Calculated properties

Task: estimate the LDA result for HfZrIrP in Pm.
Answer: computed energy band gap 0.00 eV

Q: What does HSE06 give for PbBi2HfO6 in Pmm2?
A: The computed energy band gap is 2.00 eV.

Q: What does PBEsol give for Co2HfSi2 in I4/mmm (+1.2% biaxial strain in the (001) plane)?
A: The computed energy band gap is 0.00 eV.

Q: What does r2SCAN give for cubic LiNbO3?
A: The computed energy band gap is 2.11 eV.
In the lab, LiNbO3 (R3c) shows a band gap of 4.09 eV (UV absorption edge).

Q: What does AM05 give for the barium iron sulfide BaFe2S4 in I4/m (-1% axial strain in the [001] direction)?
A: The computed energy band gap is 0.00 eV.

Q: What does LDA give for AuP2SbSe6 in C2?
A: The computed energy band gap is 1.06 eV.

Q: What does PBE+D3(BJ) give for In5N2P3 in Imm2 (-2.25% axial strain in the [100] direction)?
A: The computed energy band gap is 0.00 eV.

Q: What does PBE give for rock-salt InN in Fm-3m (remark: doubtful: so small a gap may close between the k-points)?
A: The computed energy band gap is 0.04 eV.
Measurements on InN (P63mc) find a band gap of 0.7 eV (300 K, direct).